Within SCAN, PbSnAsF [Amm2] is found to have a density of states within about 0.2 eV of the Fermi level of 0.319 states/eV per atom and a mean Fermi velocity of 5.381 10⁵ m/s. Th2Cu [I4/mcm] was studied in r2SCAN+SOC, where its density of states within about 0.2 eV of the Fermi level equals 1.075 states/eV per atom. WC-type niobium(III) nitride ([1-100], [11-20] shear strain component = +3.6%) was studied in r2SCAN meta-GGA, where its density of states within about 0.2 eV of the Fermi level equals 0.079 states/eV per atom, its energy relative to the unstrained cell equals 8.732 meV/atom and its shear stress equals 7.152 GPa. Within DFT (PBEsol), AlB2-type chromium diboride [P6/mmm, hexagonal] (under 4 GPa) is found to have a density of states within about 0.2 eV of the Fermi level of 0.763 states/eV per atom, a mean Fermi velocity of 2.811 10⁵ m/s, a spin polarisation near the Fermi level of 48.82 % and a largest spin moment on one atom of 0.844 μB. Experimentally, CrB2 (hexagonal C32 (AlB2-type), P6/mmm) at ambient pressure has an ordered moment of 0.5 μB (single crystal, for Cr, neutron scattering).